First-principles data

With r²SCAN, we obtain for Zr4InAlN2 (space group #187) an Al 3p orbital occupancy per atom of 2.2, a DOS-weighted average of E − E_F over occupied Al 3p states of -2.40 eV, a N 2p orbital occupancy per atom of 4.0 and a DOS-weighted average of E − E_F over occupied N 2p states of -5.36 eV.
Calculations on Rb2Ti2O5 (space group C2/m) with r²SCAN yield a theoretical bandgap of 3.90 eV.
Calculations on V3Ni2Ir3 (space group #71) with r²SCAN yield a minimum V–Ni interatomic distance of 2.51 Å, a minimum Ni–Ir interatomic distance of 2.59 Å and a minimum V–Ir interatomic distance of 2.60 Å.
With r2SCAN+U, we obtain for NaNpSn2Cl8 (space group #2) an average volume per atom of 30.3 Å³/atom.
Calculations on VIr (space group #65) with r²SCAN yield an enthalpy of formation of -0.59 eV per atom.
With r²SCAN, we obtain for Cu11V6O26 (space group #2) a 44 component of the elastic stiffness tensor in Voigt notation of 46.5 GPa, a 55 component of the elastic stiffness tensor in Voigt notation of 52.7 GPa, a 66 component of the elastic stiffness tensor in Voigt notation of 39.2 GPa, a 14 component of the elastic stiffness tensor in Voigt notation of 0.8 GPa, a 15 component of the elastic stiffness tensor in Voigt notation of 0.3 GPa and a 16 component of the elastic stiffness tensor in Voigt notation of 8.4 GPa.
Calculations on Fe2PuCl8 (space group #12) with r2SCAN+U+rVV10 yield a m_h* along c of 8.4 m_e and an effective mass of holes in the b direction of 29 m_e.
With r²SCAN, we obtain for BaF3 (space group #166) a barium electric field gradient (V_zz) of 6.74 ×10²¹ V/m², a η_Q(Ba) of 0.01, a magnitude of C_Q(Ba) of 38.4 MHz and a Ba NQR frequency ν_NQR (highest line) of 19.2 MHz.
With r2SCAN+rVV10, we obtain for TaNb2Te6 (space group #12) a ⟨q_Bader⟩(Ta) of 1.10 e, a ⟨q_Bader⟩(Nb) of 1.18 e and a ⟨q_Bader⟩(Te) of -0.58 e.
With r2SCAN+rVV10, we obtain for La4GeAsS2 (space group P2/m) a 44 component of the elastic stiffness tensor in Voigt notation of 59.4 GPa, a 55 component of the elastic stiffness tensor in Voigt notation of 58.0 GPa, a 66 component of the elastic stiffness tensor in Voigt notation of 44.9 GPa, a 15 component of the elastic stiffness tensor in Voigt notation of -22.7 GPa, a 25 component of the elastic stiffness tensor in Voigt notation of 19.6 GPa and a 35 component of the elastic stiffness tensor in Voigt notation of -0.1 GPa.
When Hg3(BO3)2 (R-3c) is measured, the volume is 13.55 Å³/atom (293 K, diffraction). Calculations on Hg3(BO3)2 (space group #167) with r2SCAN+rVV10 yield an average volume per atom of 13.2 Å³/atom.
Calculations on Ba8AgN2 (space group C2/m) with r2SCAN+rVV10 yield a theoretical bandgap of 0.00 eV.
Calculations on La4Pd2O (space group #139) with r²SCAN yield an average QTAIM atomic volume of La of 25.0 Å^3, an average QTAIM atomic volume of Pd of 35.2 Å^3 and an average QTAIM atomic volume of O of 13.1 Å^3.
With r2SCAN shifted to the HSE06 gap, we obtain for RbAc(HF2)2F2 (space group #15) a photon energy at which the direct absorption coefficient reaches 1 μm⁻¹ of 9.03 eV, a theoretical absorption onset relative to the band gap of 0.13 eV, a photon energy at which the direct absorption coefficient reaches 10 μm⁻¹ of 10.42 eV, an α_dir(589 nm) of 0.00 per μm and an ideal PCE at 0.5 μm absorber thickness (direct transitions only) of 0.0 %.
Calculations on RbPbVS4 (space group #11) with r2SCAN+rVV10 yield an effective mass m_n* for electrons 3° away from the a axis of 1.9 m_e, an electron effective mass along the b axis of 2.7 m_e and a m_e* at 3° from the ab-plane normal of 39 m_e.
Measurements on CaTeO3 (phase not stated) find a formation enthalpy of -1123 kJ/mol. Calculations on CaTeO3 (space group P21/c) with r²SCAN yield a distance to the convex hull of 15 meV atom⁻¹, an E_coh of 4.69 eV per atom, a crystal density of 4.19 g cm⁻³ and an E_form (SOC) of -2.109 eV per atom.
With r2SCAN+rVV10, we obtain for PaOI (space group #166) a theoretical min. direct gap of 0.32 eV and a theoretical E_g^SOC of 0.23 eV.
Calculations on Fe2Co2NiIrGa2 (space group #115) with r²SCAN yield a Fermi-level DOS including spin-orbit effects of 0.35 per eV per atom.
Calculations on Pt2GeSi2 (space group P21/m) with r²SCAN yield an electronic DOS at the Fermi energy of 0.31 per eV per atom.
Calculations on NiPd7Cu4 (space group #2) with r²SCAN yield a site-projected magnetic moment of Ni of 1.20 Bohr magnetons.
With r²SCAN, we obtain for Ag2P2O7 (space group C2/c) an Ag 4d orbital occupancy per atom of 9.4, an occupied Ag 4d band center relative to the valence band maximum of -3.03 eV, a P 3p orbital occupancy per atom of 1.1, an occupied P 3p band center relative to the valence band maximum of -6.06 eV, an O 2p orbital occupancy per atom of 5.0 and an occupied O 2p band center relative to the valence band maximum of -3.87 eV.
With r2SCAN+rVV10, we obtain for C9H14Br4 (space group #2) a valence-band separation E_v1 − E_v2 of 0.01 eV.
Calculations on NaV2O4 (space group #26) with r2SCAN+U yield a m_e* along c of 6.2 m_e and an electron effective mass along the a axis of 7.8 m_e.
Calculations on CsNpF5 (space group C2/c) with r2SCAN shifted to the HSE06 gap yield a c-axis refractive index at 589 nm of 1.37, a n_b(589 nm) of 1.41 and a refractive index along a* (λ = 589 nm) of 1.41.